Calculated properties

HSE06+D3(BJ) run on trigonal Al2As2GaP (P3m1) finished: theoretical smallest valence-to-conduction band gap at the same k-point = 2.277 eV
PBEsol0 run on trigonal ordered PbS0.5Se0.5 (P3m1) finished: theoretical smallest valence-to-conduction band gap at the same k-point = 2.224 eV [experimental value: PbS0.5Se0.5 (alloy, Fm-3m): band gap 0.33 eV (300 K)]
LAK run on Ba2CaMoO6 (I4/m) finished: theoretical smallest valence-to-conduction band gap at the same k-point = 2.781 eV
HSE06@PBE run on InGaS3 (C2/m), +0.5% biaxial strain in the (001) plane finished: theoretical smallest valence-to-conduction band gap at the same k-point = 1.738 eV [experimental value: unstrained InGaS3 (P61): band gap 2.73 eV (imaging spectroscopic ellipsometry)]
HSE06@PBE run on K2AgInCl6 (Fm-3m) finished: theoretical smallest valence-to-conduction band gap at the same k-point = 2.225 eV
PBEsol+D3(BJ) run on tetragonal KLaO6Sn2 (P4/mmm) finished: theoretical smallest valence-to-conduction band gap at the same k-point = 2.364 eV
HSE06@PBE run on monoclinic AgAlSSe (Cc), +1.5% biaxial (010) strain at constant perpendicular cell length finished: theoretical smallest valence-to-conduction band gap at the same k-point = 2.426 eV
GW (G0W0@PBE) run on Al2PSb (R3m) finished: theoretical smallest valence-to-conduction band gap at the same k-point = 1.198 eV